First-principles data

| Formula | Symmetry | System | experiment | Theory | Cell volume per atom [Å³/atom] |
|---|---|---|---|---|---|
| InAl5As6 | C222 | - | - | r2SCAN | 23.7 |
| In2Al2PSb3 | P-4m2 | - | - | r2SCAN+SOC | 29.8 |
| AgSbAsF$_{12}$ | P1, #1 | - | - | r2SCAN+D3(BJ) | 13.6 |
| beta-zirconium(IV) molybdate | - | -2.25% [001] uniaxial strain | unstrained ZrMo2O8 (C2/c): volume = 13.00 Å³/atom (diffraction) | PBEsol | 12.8 |
| BeHg4S5 | I-4 | - | - | HSE06 | 23.0 |
| Y$_2$RuZn$_2$ | I4/mmm, #139 | - | - | PBEsol | 19.4 |
| Pt$_7$Ni$_2$ | P-31m, #162 | under biaxial strain of +0.8% in the (11-20) plane | - | PBEsol | 14.3 |
| ScInN$_2$ | R-3m, #166 | - | - | r2SCAN | 12.1 |
| magnesium gallium selenide | I-42m, #121 | - | - | WC | 24.8 |
| Hf$_2$ZrS$_3$Se$_3$ | P3m1, #156 | P = 0.5 GPa | - | LDA | 21.7 |
| Ni2In-type MnCoGe | - | - | - | r2SCAN | 12.7 |
| Pb$_2$MgSSe$_2$ | Imm2, #44 | +1.5% [100] uniaxial strain | - | optB88-vdW | 26.5 |
| Ni3S | Cmcm | +4.5% biaxial strain in the (001) plane | - | PET-OMat-S (machine-learned potential) | 11.9 |
| Co$_2$NiPt$_2$Cu | I4/mmm, #139 | - | - | PBEsol | 12.3 |
| Rb$_4$SeTe | R-3m, #166 | under biaxial strain of -2.4% in the (11-20) plane | - | r2SCAN | 46.5 |
| SnGeSe$_4$ | C2, #5 | -3% [100] uniaxial strain | - | vdW-DF2 | 32.1 |
| SrCaCu$_2$As$_2$ | P-3m1, #164 | - | - | HSE06 | 21.3 |
| CaZr$_2$TeO$_8$ | Cmmm, #65 | under biaxial strain of -3% in the (001) plane | - | PBEsol | 12.3 |
| ruthenium diselenide | P4$_2$/mnm, #136 | - | RuSe2 (Pa-3): volume = 17.41 Å³/atom (diffraction) | revTPSS | 20.1 |
| niobium(II) oxide | Pm-3m, #221 | under biaxial strain of +1% in the (110) plane | unstrained NbO (Pm-3m): volume = 12.44 Å³/atom (diffraction) | SevenNet-0 (machine-learned potential) | 13.0 |
| NbRh2Zn | Fm-3m | - | - | rMS-RPBEl | 14.6 |
| ZrAlC | P4/nmm, #129 | - | - | TM | 14.0 |
| Mg$_2$ZrTi$_3$O$_{10}$ | Cm, #8 | - | - | SevenNet-0+D3(BJ) (machine-learned potential) | 12.0 |
| Si$_5$C | Imm2, #44 | - | - | HSE12s | 16.2 |
| InGa4Sb5 | Imm2 | - | - | r2SCAN+D3(BJ)-ATM | 29.6 |
| Pb$_3$Sn$_2$S$_3$Se$_2$ | R3m, #160 | P = 0.5 GPa | - | HSE06 | 26.6 |
| Nb$_4$AlGeC$_2$ | P-6m2, #187 | - | - | PBEsol | 14.2 |
| Sc$_2$AlN$_3$ | P-3m1, #164 | under biaxial strain of +1.6% in the (0001) plane | - | PET-OMat-S (machine-learned potential) | 10.8 |
| BaSrPt$_2$Ge$_6$ | Amm2, #38 | -1.5% [001] uniaxial strain | - | HSE06 | 20.9 |
| KNaCu$_2$Se$_2$ | P-3m1, #164 | - | - | PBEsol | 21.6 |
| Y$_5$Zn | P4/mmm, #123 | - | - | SevenNet-0 (machine-learned potential) | 29.5 |
| Bi$_2$Si$_2$O$_7$ | C2/m, #12 | - | - | PBEsol | 13.9 |